First-principles data

DFT-PBEsol run on Fe5SnAl4 (P4/mmm) finished: density of states within about 0.2 eV of the Fermi level = 1.000 states/eV per atom, spin polarisation near the Fermi level = -63.96 %, largest spin moment on one atom = 0.760 μB, orbital moment of the most magnetic element = 0.036 μB
PBEsol+SOC run on AlB2-type TaB2 (P6/mmm), +3% biaxial strain in the (10-10) plane finished: density of states within about 0.2 eV of the Fermi level = 0.361 states/eV per atom, mean Fermi velocity = 8.012 10⁵ m/s
PET-MAD-S 1.6 (machine-learned potential) run on SrLa₂Cu₃Ag₃ (P-62m), -1.6% uniaxial strain parallel to [11-20] finished: volume = 23.1 Å³/atom
DFT-r2SCAN run on MoP₂ (Cmc2₁), under an applied pressure of 6 GPa finished: volume = 14.3 Å³/atom
DFT-HSE06 run on ZnO (P3m1) finished: calculated band gap = 2.42 eV [measured: ZnO (adamantine, P63mc): band gap 3.3 eV (300 K)]
DFT-PBEsol run on UAuSb2 (P4/nmm) finished: lattice constant a = 4.346 Å, lattice constant c = 9.644 Å, density = 12.37 g/cm³, mean distance to the nearest neighbour = 2.996 Å, shortest distance from U to its first shell of neighbours = 3.115 Å, longest distance from U to its first shell of neighbours = 3.255 Å [measured: a = 4.375, c = 9.831 Å]
PBEsol+DMFT run on Ti₄FeC₂N₃ (R3m) finished: largest lasting moment of a d shell in the paramagnet = 0.065 μB, largest instantaneous moment of a d shell = 1.481 μB, mass enhancement of the quasiparticles = 1.129
DFT-HSE06 run on LiLaTi2O6 (R3) finished: density = 4.961 g/cm³, mean distance to the nearest neighbour = 1.948 Å, lattice constant a = 5.389 Å, lattice constant c = 13.48 Å, mean distance from the La site to its 6 nearest neighbours = 2.497 Å
rev-vdW-DF2 run on SnZrS2Se2 (C2/m) finished: density of states within about 0.2 eV of the Fermi level = 0.237 states/eV per atom
DFT-PBEsol run on MgScTi4Ni6 (I4/mmm) finished: volume = 13.7 Å³/atom
SCAN run on Rb₂SiH₅F (I4mm) finished: electron effective mass = 0.57 m_e
DFT-HSE06 run on ordered Hf₀.₅Ti₀.₅O₂ (P-42₁m) finished: calculated band gap = 3.88 eV [measured: Hf0.5Ti0.5O2 (orthorhombic, Pbcn): optical gap 3.42 eV (film, annealed, indirect allowed transition, XPS Hf:Ti 0.38:0.62, optical absorption)]